Computed values

## HfZr₂Pt₃In₃ (Amm2)
r²SCAN results
volume per atom: 19 A^3/atom

## HgB₂C₈N₈ (P3̄m1), -1.5% biaxial strain in the (0001) plane
rVV10 results
volume per atom: 16 A^3/atom

## Ga₃BP₄ (R3m)
rVV10 results
volume per atom: 19 A^3/atom

## Ba₂MgInZn₂Ga₄ (C222)
r²SCAN results
volume per atom: 24 A^3/atom

## Ag4PbSiS6 (Cm)
HSE06 results
volume per atom: 24 A^3/atom

## alpha-quartz GeO2 (P3221)
rSCAN results
volume per atom: 13 A^3/atom
experiment: volume 13.54 Å³/atom (298 K, diffraction)

## LiYCl₄ (C2/m), +1% uniaxial strain along [010]
HSE06+D3 results
volume per atom: 26 A^3/atom

## CaCu₂Si₂N (Fmmm)
PBEsol results
volume per atom: 14 A^3/atom

## beta-NbNO
PBEsol results
volume per atom: 11 A^3/atom
experiment: volume 10.65 Å³/atom (diffraction)

## InSeO₃F (P2₁/m)
r2SCAN+D3(BJ)-ATM results
volume per atom: 15 A^3/atom

## CsHO (Cmc2₁), -1.5% biaxial strain in the (001) plane
r²SCAN results
volume per atom: 18 A^3/atom

## In₂GaAlP₂As₂ (Cm)
GFN1-xTB (tight binding) results
volume per atom: 24 A^3/atom

## Zn₂PbO₄ (Fd3̄m)
PBEsol results
volume per atom: 12 A^3/atom

## InGa₅As₆ (P3m1)
r²SCAN results
volume per atom: 24 A^3/atom

## Cd2ZnSeS2 (Cmc21)
HSE06 results
volume per atom: 25 A^3/atom

## HfNiSi2 (P4/nmm)
LDA results
volume per atom: 14 A^3/atom

## wakefieldite (YVO₄), +1% uniaxial strain along [001]
PET-OMAD-S (machine-learned potential) results
volume per atom: 13 A^3/atom
experiment: unstrained YVO4 (I41/amd): volume 13.28 Å³/atom (diffraction)

## scheelite-type SrMoO₄ (I4₁/a), +4.5% biaxial strain in the (100) plane
r²SCAN results
volume per atom: 15 A^3/atom
experiment: unstrained SrMoO4 (I41/a): volume 14.59 Å³/atom (diffraction)

## hexagonal close-packed Ru, +1.5% uniaxial strain along [0001]
MACE-MPA-0 (machine-learned potential) results
volume per atom: 14 A^3/atom
experiment: unstrained Ru (P63/mmc): volume 13.57 Å³/atom (diffraction)

## AgGaP₂Se₄S₂ (C2)
rVV10 results
volume per atom: 24 A^3/atom

## Heusler HfAu₂In
SCAN results
volume per atom: 19 A^3/atom
experiment: volume 17.28 Å³/atom (diffraction)

## Na₂SnCl₅F (Cm)
PBEsol results
volume per atom: 24 A^3/atom

## Y₂Ag₃Pt₃P₂ (Fmm2)
r2SCAN+SOC results
volume per atom: 18 A^3/atom

## Ba2STe (P4/mmm)
vdW-DF-C09 results
volume per atom: 37 A^3/atom

## Pd₃GeSi₂ (P4/mmm)
r²SCAN results
volume per atom: 15 A^3/atom

## ordered TaGe₀.₂₅Si₁.₇₅ (P4mm)
r²SCAN results
volume per atom: 15 A^3/atom

## Zn2SiO4-III (Pnma), +0.5% biaxial strain in the (010) plane
PET-OMat-S (machine-learned potential) results
volume per atom: 13 A^3/atom
experiment: unstrained Zn2SiO4 (R-3): volume 12.42 Å³/atom (diffraction)

## Ba₂TeH₂ (I4/mmm)
PBEsol results
volume per atom: 26 A^3/atom

## Sc₂InN (C2/m)
HISS results
volume per atom: 17 A^3/atom

## TaCdAg (P4/nmm)
LDA results
volume per atom: 17 A^3/atom

## TbCo₂Si₂ (I4/mmm)
PET-OMat-S (machine-learned potential) results
volume per atom: 15 A^3/atom
experiment: volume 14.82 Å³/atom (diffraction)

## Ba2OTe (P4/nmm)
PBEsol results
volume per atom: 31 A^3/atom
experiment: volume 31.49 Å³/atom (200 K, diffraction)